1. trigonal In2SeS (#164): PBE+D3(BJ) ΔH_f -0.5 eV/atom
2. Fe4Ni (C2/m): GGA-PBEsol ΔH_f 0.0 eV/atom
3. rhombohedral GeBiSbTe4 (#160): MACE-MPA-0 (machine-learned potential) (remark: doubtful: it includes the strain energy of another functional's geometry) ΔH_f -0.2 eV/atom
4. alpha-cristobalite GeO2: MACE-MPA-0+D3(BJ) (machine-learned potential) ΔH_f -1.8 eV/atom [experiment: GeO2 (hexagonal, P3121): formation enthalpy -132.58 kcal/mol (298 K, fluorine bomb calorimetry)]
5. tetragonal NbS2 (#136): GGA-PBEsol ΔH_f -1.0 eV/atom [experiment: NbS2 (phase not stated): formation enthalpy -356 kJ/mol, or -1.23 eV/atom (298.15 K)]
6. TiSb2 (I4/mcm): DFT-LDA (remark: doubtful: it includes the strain energy of another functional's geometry) ΔH_f -0.5 eV/atom
7. orthorhombic CaCl2 (Pnnm): GGA-PBEsol ΔH_f -2.5 eV/atom [experiment: formation enthalpy -795.7 kJ/mol (298 K, experimental value from the JANAF tables)]
8. monoclinic SiGe3 (#8): r²SCAN ΔH_f 0.1 eV/atom
9. Ta2V2C3N (Fmm2): GGA-PBE ΔH_f -0.4 eV/atom
10. Cd2In3GaS8 (C2): PET-MAD-S 1.6 (machine-learned potential) ΔH_f -0.8 eV/atom
11. orthorhombic TiMo (#65): GGA-PBEsol ΔH_f -0.1 eV/atom
12. Sn2Si2S2Te5Se, two-dimensional crystal: GGA-PBE (remark: doubtful: it includes the strain energy of another functional's geometry) ΔH_f -0.1 eV/atom